Computed values

Task: estimate the PET-OMAD-S (machine-learned potential) result for orthorhombic potassium metaantimonate [Pnma] (remark: doubtful).
Answer: mean atomic volume 12.6 Å3/atom
In experiments on KSbO3 (R-3), the volume is 15.11 Å³/atom (diffraction).

Q: What does PET-MAD-S 1.6 (machine-learned potential) give for rhombohedral scandium aluminate [R3c]?
A: The mean atomic volume is 9.8 Å3/atom.
Experiment gives ScAlO3 (Pnma) a volume of 9.30 Å³/atom (293 K, diffraction).

Q: What does PET-MAD-S 1.6+D3(BJ) (machine-learned potential) give for AlB7P8 [P-6m2]?
A: The mean atomic volume is 16.8 Å3/atom.

Task: estimate the MACE-MPA-0 (machine-learned potential) result for orthorhombic Co1 F4 Mn1 [Cmm2].
Answer: mean atomic volume 13.3 Å3/atom

Task: estimate the r2SCAN result for orthorhombic Hf1 O6 Pb2 Ti1 [Pmm2].
Answer: mean atomic volume 13.6 Å3/atom

Q: What does GFN1-xTB (tight binding) give for 10H-silicon carbide [P3m1] (5 GPa)?
A: The mean atomic volume is 11.0 Å3/atom.
As measured, SiC (P3m1) at ambient pressure has a volume of 10.34 Å³/atom (diffraction).

Task: estimate the WC result for LiInHf2O6 [R3] (+1% uniaxial strain along [0001]).
Answer: mean atomic volume 12.2 Å3/atom

Task: estimate the PBEsol result for trigonal C1 Mo1 N1 Zr1 [P-3m1].
Answer: mean atomic volume 11.3 Å3/atom